First-principles data

We ran PET-OMat-S (machine-learned potential) on PtPd2NiSi4 (Pm) and found that its V/N is 14 Å³ per atom.
When Ge₃Si₃N₈ (R3) is calculated with PET-OMat-S+D3(BJ) (machine-learned potential), the compression modulus is 224 GPa.
We ran DFT (LDA) on Cd₃ZnS₄ (P3m1) (+2.4% isotropic strain within the (0001) plane) and found that its lattice constant a is 4.065 angstrom, its c-axis length is 12.85 angstrom, its theoretical density is 4.793 g cm⁻³, its average nearest-neighbor distance is 2.432 angstrom, its distance from sulfur to the closest atom in its first coordination shell is 2.297 angstrom and its longest S bond length in the first coordination shell is 2.500 angstrom.
When AlB₇N₆P₂ (Cm) (under 1.5 GPa) is calculated with PBE+D3(BJ), the lattice constant a is 25.64 angstrom, the b-axis length is 2.719 angstrom, the c-axis length is 4.784 angstrom, the theoretical density is 2.491 g cm⁻³ and the average nearest-neighbor distance is 1.532 angstrom.
We ran HSE06@PBE on In₂GaP₃ (Imm2) (strained +2.25% in shear between [010] and [100]) and found that its computed minimum direct band gap is 1.604 eV.
When Si (Ia-3) is calculated with WC (remark: doubtful: it includes the strain energy of another functional's geometry), the E − E(diamond structure) is 124.2 meV/atom.
When KZnP (P6₃/mmc) (under biaxial strain of +2% in the (0001) plane, other dimensions fixed) is calculated with revPBE (remark: without LO-TO splitting), the top zone-centre optical mode is 264 cm⁻¹.
When In3PAsSb (Imm2) is calculated with PET-OMAD-S+D3(BJ) (machine-learned potential), the lowest zone-center optical phonon frequency (negative if imaginary) is 37.38 cm⁻¹.
We ran DFT-PBE on hexagonal molybdenum phosphide (under biaxial strain of -2.25% in the (0001) plane, other dimensions fixed) and found that its lowest zone-center optical phonon frequency (negative if imaginary) is 419.8 cm⁻¹.
We ran PET-OMat-S (machine-learned potential) on Ga₃Al₂N₅ (R3m) (+1.5% isotropic strain within the (0001) plane) and found that its total energy per atom referenced to zero strain is 6.645 meV/atom and its direction-averaged in-plane stress σ_ip (positive for tension) is 6.123 GPa.
When TaNbN₂ (P6̄m2) is calculated with PET-OMat-S (machine-learned potential), the G_Hill is 216.0 GPa, the Hill Young's modulus E_H is 531.8 GPa, the elastic stiffness coefficient c11 is 611.6 GPa, the elastic stiffness coefficient c12 is 190.6 GPa, the elastic stiffness coefficient c13 is 149.4 GPa and the elastic stiffness coefficient c33 is 770.1 GPa.
We ran DFT (LDA) on zinc blende copper(I) chloride (F4̄3m) and found that its elastic stiffness coefficient c44 is 14.00 GPa, its Hill-averaged Poisson ratio is 0.456, its longitudinal acoustic velocity (polycrystalline average) is 4.439 km s⁻¹, its polycrystalline shear wave velocity is 1.258 km s⁻¹ and its elastic Debye temperature θ_D is 163.4 K. In the lab, CuCl (F-43m) shows a C44 of 15.7 GPa (cubic ZnS structure), a Poisson's ratio of 0.396 (zincblende, Hill average from single-crystal stiffnesses, ultrasonic pulse), a longitudinal speed of sound of 3.512 km/s (zincblende, Hill average from single-crystal stiffnesses, ultrasonic pulse), a transverse speed of sound of 1.456 km/s (zincblende, Hill average from single-crystal stiffnesses, ultrasonic pulse) and a Debye temperature of 240 K (sphalerite, 300 K).
When L11 CuNi (R-3m) is calculated with DFT-PBEsol, the Fermi velocity averaged over the Fermi surface is 3.503 10⁵ m/s and the highest spin magnetic moment among all atomic sites is 0.094 μB.
When KSnP (P6₃mc) is calculated with DFT-r2SCAN, the V/N is 30 Å³ per atom.
We ran PBE+U on ScCd₂VO₆ (Cmc2₁) and found that its lattice constant a is 9.024 angstrom, its b-axis length is 10.80 angstrom and its c-axis length is 5.609 angstrom.
We ran PET-OMat-S (machine-learned potential) on SnWO5 (Pm) (+3.6% uniaxial strain along [001]) and found that its V/N is 15 Å³ per atom.
When ZrSiC2 (P3m1) is calculated with DFT-PBEsol, the computed minimum direct band gap is 0.402 eV.
We ran DFT-PBEsol on Hf2TiN3 (C2/m) and found that its V/N is 11 Å³ per atom.
When SnGeSe4 (Cmmm) is calculated with MACE-MPA-0 (machine-learned potential), the lowest zone-center optical phonon frequency (negative if imaginary) is -57.98 cm⁻¹.
When AlTaO4 (P-421m) is calculated with PET-OMat-S (machine-learned potential), the V/N is 11 Å³ per atom. In the lab, AlTaO4 (C2/m) shows a volume of 11.73 Å³/atom (diffraction).
When Bi2Sb2Se3Te3 (R3m) (-2% biaxial strain in the (0001) plane) is calculated with PBE+D3(BJ), the c-axis length is 59.56 angstrom, the theoretical density is 7.283 g cm⁻³, the average nearest-neighbor distance is 2.964 angstrom, the distance from antimony to the closest atom in its first coordination shell is 2.962 angstrom, the longest Sb bond length in the first coordination shell is 2.997 angstrom and the out-of-plane strain ε_⊥ for the (0001) orientation is 2.150 %.
We ran DFT-PBEsol on HfVSn₂S₈ (C2/m) and found that its V/N is 22 Å³ per atom.
We ran PET-OMat-S (machine-learned potential) on Sr₂TiSnO₆ (P4/mmm) (strained +2.25% in shear between [110] and [001]) and found that its total energy per atom referenced to zero strain is 1.871 meV/atom and its tangential stress is 2.033 GPa.
When ThTi2O6 (C2/m) is calculated with DFT-PBEsol, the V/N is 13 Å³ per atom. In the lab, it shows a volume of 12.86 Å³/atom (diffraction).
We ran PBE+D3(BJ) on Pt₄S₃Se₅ (P3m1) and found that its lattice constant a is 3.700 angstrom, its c-axis length is 18.95 angstrom, its theoretical density is 9.396 g cm⁻³, its average nearest-neighbor distance is 2.470 angstrom, its distance from sulfur to the closest atom in its first coordination shell is 2.434 angstrom and its longest S bond length in the first coordination shell is 2.436 angstrom.
When CoMnNi (P3m1) is calculated with SevenNet-0 (machine-learned potential), the formation energy from the elements is 0.1 eV/atom.
When fcc tantalum is calculated with DFT-PBEsol (remark: doubtful: the cell is unstable against strain in DFT), the elastic stiffness coefficient c11 is 100.9 GPa, the elastic stiffness coefficient c12 is 251.7 GPa and the elastic stiffness coefficient c44 is 47.80 GPa.
When hafnium diselenide (P6₃/mmc) is calculated with PET-MAD-S 1.6 (machine-learned potential) (remark: doubtful: it includes the strain energy of another functional's geometry), the ΔE vs. 1T structure is 204.1 meV/atom.
When Ge₂SnSe₂Te (I4/mmm) is calculated with MACE-MPA-0 (machine-learned potential) (remark: without LO-TO splitting), the top zone-centre optical mode is 138 cm⁻¹.
We ran DFT-r2SCAN on LaNbO₃ (Pm3̄m) and found that its Hill-averaged Poisson ratio is 0.415.
When NbMo (R-3m) is calculated with MACE-MPA-0 (machine-learned potential), the compression modulus is 251 GPa.
When Sn₂LaTaO₆ (R3̄) is calculated with MACE-MPA-0+D3(BJ) (machine-learned potential) (remark: without LO-TO splitting), the top zone-centre optical mode is 744 cm⁻¹.